Calculated properties

Co₂Cu₂GaSb in P6̄m2
functional: MACE-MPA-0 (machine-learned potential)
remark: without LO-TO splitting
ω_max(Γ): 254 cm-1

Mg2CdHg2Te5 in C2
functional: PET-OMAD-S (machine-learned potential)
atomic volume: 34.0 Å³/atom

SrPdAs in P6̄m2, with the lattice vectors of BaPdAs
functional: r2SCAN
theoretical VBM–CBM gap: 0.00 eV

RhPdIn₂ in Fm3̄m
functional: PET-OMat-S (machine-learned potential)
lowest zone-center optical phonon frequency (negative if imaginary): 90.45 cm-1

Ag2MgGeS4 in I-42m
functional: B1WC
theoretical min. direct gap: 2.417 eV

In₂BiSb in P4̄m2
functional: SevenNet-0+D3(BJ) (machine-learned potential)
c44: 12.86 GPa
Hill-averaged Poisson ratio: 0.377
polycrystalline longitudinal sound velocity: 2.888 km s⁻¹
transverse elastic wave velocity in the polycrystal: 1.284 km s⁻¹
Debye temperature from elastic wave velocities: 129.8 K

MgHg2ZnTe4 in P3m1
functional: r2SCAN
lattice parameter a: 4.538 Å
c: 14.94 Å
mass per unit volume: 6.242 g/cc
mean nearest-neighbor separation: 2.758 Å

NbPt₄SSe₉ in P3m1
functional: rev-vdW-DF2
atomic volume: 21.0 Å³/atom

TlH2N in P21/m, +0.5% biaxial strain in the (001) plane
functional: r2SCAN+rVV10
average electron effective mass: 0.33 m₀

Sn₂PtS₃Se₃ in P3m1, pressure: 4.5 GPa
functional: HSE06+D3
lattice parameter a: 3.652 Å
c: 16.03 Å
mass per unit volume: 6.868 g/cc
mean nearest-neighbor separation: 2.527 Å
minimum first-shell coordination distance d_min of Pt: 2.400 Å
maximum distance from Pt to its first-shell neighbors: 2.463 Å

neptunium dihydride in Fm3̄m
functional: rVV10
remark: not the ground state
magnetization M: 1.31 Bohr magnetons per atom

Na3Ag3As2 in R-3m, +2.4% uniaxial strain along [1-100]
functional: HSE06
c: 20.36 Å
mass per unit volume: 4.692 g/cc
mean nearest-neighbor separation: 2.772 Å
minimum first-shell coordination distance d_min of Na: 2.928 Å
maximum distance from Na to its first-shell neighbors: 3.837 Å
average transverse strain: -0.787 %

C₁₀H₁₀Br₆IN₂P in C2/m
functional: rVV10
remark: without LO-TO splitting
ω_max(Γ): 3127 cm-1

Ag2CuSn in P4/mmm
functional: HSE06
density of states within about 0.2 eV of the Fermi energy: 0.268 states/eV per atom
average vF: 12.25 10⁵ m/s

CrPd₆Au₂ in C2/m
functional: HSE06
remark: not the ground state
magnetization M: 0.39 Bohr magnetons per atom

Hf₅Co₄Ge in P4/mmm
functional: PET-OMat-S (machine-learned potential)
remark: without LO-TO splitting
ω_max(Γ): 183 cm-1

VW8 in I4/mmm, +5.4% shear strain between [100] and [001]
functional: SevenNet-0 (machine-learned potential)
E_strain: 4.240 meV/atom
shear stress σs: 1.815 GPa

AlB2-type ScB2 in P6/mmm
functional: HSE06
remark: doubtful: it includes the strain energy of another functional's geometry
formation energy per atom: -0.91 eV atom⁻¹
observed: formation enthalpy -63.3 kcal/mol (298 K)

lanthanum copper oxide in I4/mmm, with the lattice vectors of Gd₂CuO₄
functional: PBEsol
remark: doubtful: the average over energy may be far from the value at the Fermi level itself, and can even change the other way
density of states within about 0.2 eV of the Fermi energy: 0.176 states/eV per atom

Mn5Ga in Cmmm, -0.5% biaxial strain in the (001) plane
functional: PBEsol
density of states within about 0.2 eV of the Fermi energy: 0.998 states/eV per atom
spin polarisation of the electronic states near the Fermi level: 39.96 %
largest local magnetic moment (spin contribution): 2.603 Bohr magnetons
E_strain: 0.702 meV/atom
mean in-plane stress (negative in compression): -1.979 GPa

C₉H₁₁NO₃ in P1
functional: optB88-vdW
atomic volume: 8.8 Å³/atom
observed: volume 9.32 Å³/atom (173 K, diffraction)

CsTmO₂ in R3̄m
functional: MACE-MPA-0 (machine-learned potential)
atomic volume: 18.3 Å³/atom

YInPb₂O₇ in Imma
functional: PET-OMat-S (machine-learned potential)
lowest zone-center optical phonon frequency (negative if imaginary): 30.40 cm-1

hexagonal tripotassium bismuthide in P6₃/mmc, pressure: 4 GPa
functional: PBEsol
atomic volume: 35.5 Å³/atom
observed: K3Bi (P63/mmc) at ambient pressure: volume 45.17 Å³/atom (diffraction)